Calculations on NaScSn2O6 (R3) with PBEsol yield a mean electron mass of 0.39 electron masses.
With PBEsol, we obtain for 2H-YCuO2 (P63/mmc) (-4.5% biaxial strain in the (0001) plane, other dimensions held) (remark: doubtful) a hole mass (harmonic mean over directions) of 8.029 m_e.
Calculations on Hf4NbS8Te2 (P3m1) (+1% [11-20] uniaxial strain) with HSE06 yield a density of states within about 0.4 eV of the Fermi level of 0.247 states/eV per atom.
With HSE06, we obtain for NaBe4As3 (P4/mmm) a calculated band gap of 0.78 eV.
With PBEsol, we obtain for AgHgInTe3 (Cc) an energy relative to the Cm order with 71% unlike pairs of -1.194 meV/atom.
With OFR2, we obtain for Sr2Ni4Mg3Zn3 (P2/m) a volume of 17.9 Å³ per atom.
Calculations on AlN (F-43m) (at 3 GPa) with SCAN+rVV10 yield a mean electron mass of 0.37 electron masses.
With r2SCAN, we obtain for Y4SiO8 (C2/m) (at 6 GPa) a volume of 13.2 Å³ per atom.
Calculations on Pd6SbTe2 (I4mm) (-1% isotropic strain within the (001) plane) with PBEsol yield a calculated band gap of 0.00 eV.
With MACE-MPA-0 (machine-learned potential), we obtain for V5CrRu4 (P4/mmm) a shear modulus (Hill average) of 81.51 GPa, a Young's modulus (Hill average) of 219.4 GPa, an elastic constant C11 of 346.0 GPa, an elastic constant C12 of 169.4 GPa, an elastic constant C13 of 203.5 GPa and an elastic constant C33 of 290.4 GPa.
Measurements on unstrained CsScH2P2O8 (P21/c) find a volume of 12.88 Å³/atom (295 K, diffraction). Calculations on CsScH2P2O8 (P21/c) (+4.5% [100] uniaxial strain) with r2SCAN yield a volume of 13.2 Å³ per atom.
Calculations on Sn5Pb3Si2 (Imm2) with r2SCAN yield a lattice constant a of 4.521 Å, a lattice constant b of 4.562 Å, a lattice constant c of 32.70 Å, a density of 6.262 g/cm³, a mean distance to the nearest neighbour of 2.754 Å and a shortest distance from Si to its first shell of neighbours of 2.676 Å.
With PET-OMat-S (machine-learned potential), we obtain for GdNiGe (P63/mmc) (remark: doubtful: it relaxed to a cell whose proportions differ from the given one's by over 8%) an energy of formation of -0.74 eV per atom.
With MACE-MPA-0 (machine-learned potential), we obtain for Rh5GaP (P4/mmm) (remark: without LO-TO splitting) a top optical phonon of 316 cm⁻¹.
With HSE06, we obtain for SrScNi2Ga2 (P-3m1) (cell parameters taken from SrScPt2Ga2) (remark: doubtful: a control may not isolate what it is meant to, or may not be quite as described) an elastic constant C33 of 77.06 GPa and an elastic constant C44 of 20.48 GPa.
With PET-OMAD-S (machine-learned potential), we obtain for Pb4MgS5 (I4) a lowest optical phonon at the zone centre (negative if imaginary) of 41.10 cm⁻¹.
Calculations on Na2TaBiO6 (R3) with LDA (remark: doubtful: it includes the strain energy of another functional's geometry) yield an energy of formation of -2.24 eV per atom.
With PET-OMat-S (machine-learned potential), we obtain for Li3CuI4 (Amm2) a shear modulus (Hill average) of 6.23 GPa, a Young's modulus (Hill average) of 16.82 GPa, a Poisson's ratio (Hill average) of 0.351, a longitudinal speed of sound in a polycrystal of 2.637 km/s, a transverse speed of sound in a polycrystal of 1.265 km/s and an elastic Debye temperature of 134.0 K.
Calculations on SnTiO3 (R-3c) with PBEsol (remark: doubtful) yield a mean electron mass of 0.75 electron masses.
With HSE06+D3(BJ), we obtain for CaSbSe3 (R-3) (on the lattice of CaSbS3) a calculated band gap of 1.88 eV.
Calculations on TaNb2SiC4 (P3m1) (P3m1-type order, 30% pairs of dissimilar atoms) with PBEsol yield a volume of 13.0 Å³ per atom.
Calculations on TiNiCu4Al2 (Pmmm) with PBEsol yield a bulk modulus of 150 GPa.
When unstrained NbCrN (P4/nmm) is measured, the volume is 11.36 Å³/atom (diffraction). Calculations on Z phase (NbCrN) (-0.5% [110] uniaxial strain) with rMS-RPBEl yield a volume of 11.1 Å³ per atom.
Calculations on BiTe (Fm-3m) (+1.5% biaxial strain in the (001) plane) with WC yield a density of states within about 0.2 eV of the Fermi level of 0.785 states/eV per atom, a mean Fermi velocity of 11.64 10⁵ m/s, an energy relative to the unstrained cell of 5.987 meV/atom and a mean in-plane stress, positive in tension of 1.945 GPa.